DFT results

| Crystal | Space group | System | Theory | Remark | Result | lab value |
|---|---|---|---|---|---|---|
| face-centered cubic nickel | - | - | r²SCAN | - | bulk modulus 218 GPa | bulk modulus 190 GPa (adiabatic) |
| Pb6OTe5 | C2/m, monoclinic | - | PBE | - | a-axis length 23.50 angstrom; lattice constant b 4.555 angstrom; lattice parameter c 7.825 angstrom; mass per unit volume 7.926 g/cc; mean NN distance 2.937 angstrom; lattice angle β of the conventional cell 108.4 ° | - |
| beta-NiAl | - | on the lattice of AlCu | PBEsol | - | N(E) within ~0.2 eV of EF 0.459 states/eV per atom; mean Fermi velocity ⟨vF⟩ 6.911 10⁵ m/s; largest atomic spin magnetic moment 0.000 μB | - |
| Cu4CdMgSi2Se8 | Pm, monoclinic | -2% biaxial strain in the (001) plane | PBEsol | - | a-axis length 6.373 angstrom; lattice constant b 7.797 angstrom; lattice parameter c 6.888 angstrom; mass per unit volume 5.234 g/cc; mean NN distance 2.348 angstrom; min. Cd–1NN distance 2.605 angstrom | - |
| HfZn2GeO6 | R3, rhombohedral | - | PBEsol | - | mean atomic volume 10 Å3/atom | - |
| tetragonal pentamolybdenum trisilicide | - | - | PBE | - | mass per unit volume 8.017 g/cc; mean NN distance 2.502 angstrom; a-axis length 6.389 angstrom; lattice parameter c 11.45 angstrom; Mo-site bond distance averaged over the first neighbor shell 2.771 angstrom | density 8.19 g/cm³ (W5Si3 type), a = 9.642, c = 4.905 Å (W5Si3 type) |
| HfPtNi2Si4 | Pm | - | PBEsol | - | a-axis length 5.050 angstrom; lattice constant b 3.481 angstrom; lattice parameter c 6.705 angstrom; mass per unit volume 8.773 g/cc; mean NN distance 2.351 angstrom; lattice angle β of the conventional cell 104.3 ° | - |
| AlP2N3 | C2/m, monoclinic | -0.5% biaxial strain in the (001) plane | rev-vdW-DF2 | - | first-shell N bond distance (max.) 1.890 angstrom; relative change in the (001) interplanar spacing 0.513 % | - |
| HfSi2N4 | P21/m, monoclinic | on the lattice of GeSi2N4 | PBEsol | - | theoretical band gap 2.3 eV | - |
| W3Ta2ZrC6 | Cm, monoclinic | - | PET-OMat-S (machine-learned potential) | without LO-TO splitting | ω_max(Γ) 696 cm⁻¹ | - |
| Li2ClBr | R-3m, rhombohedral | +1.5% shear strain between [1-100] and [0001] | HSE06@PBE | - | theoretical band gap 6.1 eV | - |
| Ti2V2Si3Hf | Pmmm, orthorhombic | - | PET-OMat-S (machine-learned potential) | - | formation energy per atom -0.4 eV/atom | - |
| Al2GaPAs2 | P3m1, trigonal | -1% uniaxial strain along [0001] | PBEsol | - | ΔE vs. the undeformed cell 0.947 meV per atom; longitudinal stress in uniaxial tension (+) or compression (−) -1.333 GPa | - |
| Mn2Ca3O7 | Cmcm, orthorhombic | -2.4% uniaxial strain along [001] | PBE | - | first-shell Ca bond distance (max.) 2.698 angstrom; mean strain normal to the load axis 0.587 % | - |
| WHfCSi | R3m, rhombohedral | -2% uniaxial strain along [1-100] | MACE-MPA-0 (machine-learned potential) | - | mean atomic volume 14 Å3/atom | - |
| rock-salt indium monoantimonide | Fm-3m, cubic | - | PET-OMat-S (machine-learned potential) | - | mean atomic volume 29 Å3/atom | InSb (F-43m): volume 33.98 Å³/atom (diffraction) |